crystal & symmetry & case & measured & method & remark & result \\
\hline
tetragonal CuSn$_3$O$_4$ & #123 & - & - & rev-vdW-DF2 & - & net spin moment 0.05 Bohr magnetons per atom \\
rhombohedral ordered Ge$_{0.7}$Si$_{0.3}$ & #160 & (0001) in-plane biaxial strain of -1.5% & - & Tersoff (force field) & - & energy relative to the unstrained structure 6.027 meV atom⁻¹; average in-plane normal stress (+ tensile, − compressive) -3.033 GPa \\
tetragonal LiAu$_3$ & #139 & - & - & rSCAN & - & calculated bandgap energy 0.00 eV \\
monoclinic Pd$_2$V$_2$GeSi$_3$ & #6 & - & - & vdW-DF-cx & doubtful: it includes the strain energy of another functional's geometry & ΔE$_f$ -0.37 eV atom⁻¹ \\
Pb₂HfRuO₆ & C2/m, No. 12 & - & - & TPSS & - & net spin moment 0.20 Bohr magnetons per atom \\
tetragonal Pt$_2$NCl & #115 & - & - & LAK & - & frequency of the lowest Γ-point optical mode (negative values denote imaginary frequencies) 99.39 cm⁻¹ \\
tetragonal HfSnS$_4$ & #88 & - & - & PET-OMat-S (machine-learned potential) & - & ΔE$_f$ -0.83 eV atom⁻¹ \\
tetragonal CsRbPb$_2$F$_6$ & #123 & - & - & PBE & - & average volume per atom 23.5 Å3/atom \\
rhombohedral Sn$_2$BiTaO$_6$ & #148 & - & - & MACE-MPA-0 (machine-learned potential) & without LO-TO splitting & highest Γ-point phonon frequency 700 cm⁻¹ \\
cubic Pd (palladium) & #225 & +0.5% uniaxial deformation along [111] & unstrained Pd (Fm-3m): volume 14.71 Å³/atom (diffraction) & MEAM (force field) & - & average volume per atom 14.7 Å3/atom \\
TiSiC2 & P3m1 & - & - & PET-OMat-S (machine-learned potential) & - & average volume per atom 11.9 Å3/atom \\
trigonal ordered Ga$_{0.5}$Al$_{0.5}$As & #156 & - & - & GFN1-xTB (tight binding) & - & C$_{44}$ 23.82 GPa \\